DFT results

Crystal  Symmetry  System  Method  Remark  Result  observed
Y5Fe4Si6  Immm, No. 71  -  DFT (PBE)  -  volume 18 Å³/atom  -
InGaAlP3  Cm, No. 8  +0.5% [010] uniaxial strain  DFT (PBEsol)  -  lattice constant a 13.10 Å; lattice constant b 3.969 Å; lattice constant c 5.583 Å; density 3.850 g/cm³; mean distance to the nearest neighbour 2.386 Å; shortest distance from In to its first shell of neighbours 2.520 Å  -
V2SSe2  P-3m1, No. 164  under 4 GPa pressure  DFT (LDA)  -  density of states within about 0.2 eV of the Fermi level 0.718 states/eV per atom; largest spin moment on one atom 0.001 μB  -
MnZn4Se5  R3m, No. 160  -  DFT (PBEsol)  -  formation energy -0.6 eV/atom  -
Cd3SSe2  R3  +3% biaxial strain in the (0001) plane, other dimensions held  DFT (r2SCAN)  -  hole mass (harmonic mean over directions) 0.285 m_e; mean in-plane stress, positive in tension 3.246 GPa  -
LiGaSSe  P3m1, No. 156  -2% equibiaxial strain in (0001)  DFT (LDA)  -  density of states within about 0.2 eV of the Fermi level 0.229 states/eV per atom; energy relative to the unstrained cell 4.354 meV/atom; mean in-plane stress, positive in tension -1.799 GPa  -
IrPdNi2Si4  Pm, No. 6  -  PET-OMat-S (machine-learned potential)  -  shear modulus (Hill average) 73.54 GPa; Young's modulus (Hill average) 192.8 GPa  -
WC-type HfN  -  -  DFT (LDA)  -  calculated band gap 0.0 eV  HfN (Fm-3m): band gap 0 eV (a metal, no gap)
Pb2SnS2Se  Cm, No. 8  -  PET-OMat-S (machine-learned potential)  doubtful  formation energy -0.5 eV/atom  -
BaSrHfZrO6  P4/nmm  -  optB88-vdW  doubtful: it includes the strain energy of another functional's geometry  formation energy -3.7 eV/atom  -
LuTaO4  Cmmm  -  DFT (PBEsol)  doubtful  lattice constant a 6.795 Å; lattice constant b 6.981 Å; mean distance from the Lu site to its 6 nearest neighbours 2.172 Å  -
Bi-IV  -  +1.5% equibiaxial strain in (100)  PET-OMat-S (machine-learned potential)  -  volume 33 Å³/atom  unstrained Bi (R-3m): volume 35.07 Å³/atom (78 K, diffraction)